Task: estimate the PBE0-1/3 result for rock-salt MgSe [Fm-3m] (-2.25% uniaxial strain along [111]).
Answer: theoretical smallest direct gap 4.704 eV
Measurements on unstrained MgSe (zincblende, F-43m) find a band gap of 4.0 eV.

Task: estimate the DD-RSH-CAM+SOC result for Mg1 S1 Se2 Zn2 [Immm].
Answer: theoretical smallest direct gap 1.159 eV

Task: estimate the evGW0@r2SCAN result for Al1 Te1 [R-3m] ((0001) in-plane biaxial strain of -1.5%).
Answer: theoretical smallest direct gap 3.175 eV

Task: estimate the MS2 result for Al2 As2 In1 N1 [I-4m2] ((001) in-plane biaxial strain of +3%).
Answer: theoretical smallest direct gap 0.299 eV

Task: estimate the HSE06 result for SrCa2F6 [P-31m] (+1.6% biaxial strain in the (0001) plane).
Answer: theoretical smallest direct gap 8.660 eV, energy relative to the unstrained cell 1.960 meV/atom and mean in-plane stress, positive in tension 1.161 GPa

Task: estimate the r2SCAN-L result for ordered BeSe0.75S0.25 [Amm2].
Answer: theoretical smallest direct gap 3.588 eV

Task: estimate the SG4 result for Ba3 Ge2 Se8 Sr1 [Pm].
Answer: theoretical smallest direct gap 1.337 eV

Q: What does HSE06 give for KBrCl2 [P63/mmc] (on the lattice of RbBrCl2)?
A: The theoretical smallest direct gap is 3.756 eV.

Q: What does DD-r2SCANH give for Lu2AlGaW2O12 [P-3]?
A: The theoretical smallest direct gap is 6.015 eV.

Q: What does SCAN give for In2GaP3 [P3m1]?
A: The theoretical smallest direct gap is 0.838 eV.

Task: estimate the HSE06 result for Cs1 S2 Sb1 [R3m].
Answer: theoretical smallest direct gap 1.731 eV

Task: estimate the PBEsol result for orthorhombic MgSiN2 [Pna2_1] ((100) in-plane biaxial strain of +1.5%).
Answer: theoretical smallest direct gap 4.269 eV
Measurements on MgSiN2 (Pna21) find a smallest direct gap of 6.35 eV (film, optical transmittance).